First-principles data

1. copper(II) dichromate in P2_1, no. 4: r²SCAN+U largest site-resolved magnetic moment 0.67 μB, magnetization 0.09 T, ferromagnetic stabilization energy relative to the lowest competing magnetic order 2 meV per magnetic atom
2. Os3Ni4Ta5 in P4/mmm, no. 123: DFT (r2SCAN) atomic volume 14.4 Å³ per atom
3. NiFeSi4 in R-3m, no. 166, NM calculation: DFT (PBE) G 62 GPa, Young's modulus of elasticity 165 GPa
4. GaNi2Si in Fm-3m, no. 225, NM calculation: DFT (r2SCAN) atomic volume 11.4 Å³ per atom
5. lithium aluminum disulfide in I-42d, no. 122: hybrid DFT (HSE06) calculated minimum vertical gap between the valence and conduction bands 4.60 eV, D_calc 2.05 g cm⁻³, formation energy with respect to competing phases -82 meV atom⁻¹
6. CsNi2Te2 in I4/mmm: DFT (r2SCAN) magnetic moment per atom 0.00 Bohr magnetons per atom
7. Ta2LaNaO7 in I-4m2, no. 119: DFT (r2SCAN) calculated minimum vertical gap between the valence and conduction bands 3.10 eV
8. MnFe2O4 in Cmcm: r²SCAN+U E_form -1.74 eV/atom; vs measured: MnFe2O4 (Fd-3m): formation enthalpy -1229 kJ/mol, or -1.8194 eV/atom (298 K)
9. antifluorite dilithium telluride: PBEsol's bands and phonons, by Fröhlich's formula Fröhlich coupling constant α of the more strongly coupled carrier 1.4
10. Ni3MoO10Te2 in P2_12_12_1, no. 19: r²SCAN+U atomic volume 13.9 Å³ per atom; vs measured: volume 13.81 Å³/atom (293 K, diffraction)
11. Sr2NiUO6 in P21/c: r²SCAN+U (remark: the magnetic order is undecided) largest site-resolved magnetic moment 1.69 μB, magnetization 0.00 T, ferromagnetic stabilization energy relative to the lowest competing magnetic order 0.0 meV per magnetic atom
12. TiYSi in Pnma, no. 62: DFT (PBE) magnetic moment per atom 0.36 Bohr magnetons per atom